tetragonal CaAuAs (P4/nmm, tetragonal); r²SCAN; average volume per atom 21.9 Å^3/atom
VSe (P63/mmc), +2.4% uniaxial strain along [1-100]; GGA-PBEsol (remark: not the ground state); average volume per atom 16.8 Å^3/atom [observed: unstrained VSe (P63/mmc): volume = 16.59 Å³/atom (diffraction)]